crystal & symmetry & case & functional & remark & ionization energy [eV] & expt. \\
\hline
InAlPAs & P3m1 & (11-20) surface, 8.2 Å film & DFT (PBEsol) & - & 5.48 & - \\
monoclinic hafnium(IV) oxide & - & (0 0 1) surface plane, 5.2 Å thick layer & DFT (PBEsol) & - & 7.18 & - \\
Al₂NP & P4̄m2, tetragonal & (1 0 0) surface plane, 12.4 Å thick layer & DFT (r2SCAN) & - & 4.99 & - \\
LiOH & P4/nmm & sheet, 2 layers & PBE+D3(BJ) & - & 4.99 & - \\
wurtzite cadmium(II) telluride & P6₃mc, hexagonal & (101̄0) surface plane, 12.1 Å thick layer & PBE0@PBE & - & 6.14 & CdTe (phase not stated): ionisation energy = 5.78 eV (photothreshold) \\
scheelite-type NaO₄I & - & (0 0 1) surface plane, 5.9 Å thick layer & DFT (PBEsol) & - & 8.18 & - \\
MgZnO2 & P3m1 & (11-20) surface, 6.6 Å film & PBE+D3(BJ) & - & 5.83 & - \\
zinc-blende Sn₀.₅Ge₀.₅ & - & (1 1 0) surface plane, 8.8 Å layer with hydrogen surface passivation & DFT (PBE) & - & 4.54 & - \\
WSSe & P3̄m1, trigonal & sheet, number of layers: 1 & r2SCAN+rVV10 & doubtful & 5.98 & - \\
CaCd2As2 & P-3m1 & (11-20) surface, 8.9 Å film & PW91 & - & 4.31 & - \\
ordered Hg₀.₂₅Mg₀.₇₅S₀.₇₅Se₀.₂₅ & P3m1, trigonal & (112̄0) surface plane, 10.3 Å thick layer & DFT (PBE) & - & 5.87 & - \\
rutile SnO2 & P42/mnm & (100) surface, 11.9 Å film & PBE+D3(BJ) & - & 7.82 & SnO2 (rutile, P42/mnm): ionisation energy = 8.5 eV \\
wurtzite BP & P63mc & (10-10) surface, 8.3 Å film & RPBE & - & 5.08 & - \\
BiSb3Se4Te2 & Pm & sheet, 2 layers & HSE06@PBE & - & 5.36 & - \\
ordered GaTe₀.₅Se₀.₅ & R3m, rhombohedral & sheet, number of layers: 1 & HSE06@PBE & doubtful & 5.44 & - \\
orthorhombic thallium monoiodide & - & sheet, number of layers: 1 & DFT (LDA) & - & 5.16 & TlI (Cmcm): ionisation energy = 5.6 eV (p-type) \\
GeBiSbTe₄ & R3m, rhombohedral & sheet, layer count 2 & r2SCAN+rVV10 & doubtful & 4.14 & - \\
BiSbTe₃ & R3m, rhombohedral & sheet, layer count 2 & PBE+D3(BJ) & doubtful & 4.86 & - \\
Sc₂GaN₃ & I4/mmm, tetragonal & (1 1 0) surface plane, 6.6 Å thick layer & DFT (PBEsol) & - & 3.92 & - \\
α-cristobalite GeO2 & P41212 & (001) surface, 5.5 Å film & HSE03 & - & 9.18 & - \\
WSiO₄ & I4₁md, tetragonal & (1 1 0) surface plane, 8.7 Å thick layer & DFT (r2SCAN) & - & 4.91 & - \\
Zn3SO2 & Cmc21 & (110) surface, 15.3 Å film & AM05 & - & 6.30 & - \\
hexagonal gadolinium trichloride & - & (0001) surface plane, 8.1 Å thick layer & DFT (r2SCAN) & - & 8.49 & - \\
ε-indium(II) selenide & P6̄m2, hexagonal & sheet, layer count 3 & PBE+D3 & - & 5.49 & - \\
rock-salt MgS & Fm-3m & (001) surface, 10.4 Å film & HSE06@PBE & - & 6.23 & - \\
AgAuIn₂O₄ & P6̄m2, hexagonal & (112̄0) surface plane, 4.9 Å thick layer & DFT (r2SCAN) & - & 4.67 & - \\
LiP₅ & Pna2₁, orthorhombic & (1 0 0) surface plane, 5.2 Å thick layer & HSE06@PBE & - & 4.95 & - \\
ilmenite-type LiNbO3 & R-3 & (0001) surface, 18.5 Å film & DFT (PBEsol) & - & 6.65 & - \\
ordered GaAs₀.₅Sb₀.₅ & P3m1, trigonal & (112̄0) surface plane, 10.6 Å thick layer & DFT (r2SCAN) & - & 5.01 & - \\
BiSbSeTe₂ & Cm, monoclinic & (0 1 0) surface plane, 8.5 Å thick layer & DFT (PBE) & - & 5.06 & - \\
orthorhombic silicon diphosphide & Pbam, orthorhombic & sheet, layer count 2 & r2SCAN+D3(BJ) & - & 5.75 & - \\
PbBr2 & P63mc & sheet, 2 layers & rVV10 & - & 7.05 & - \\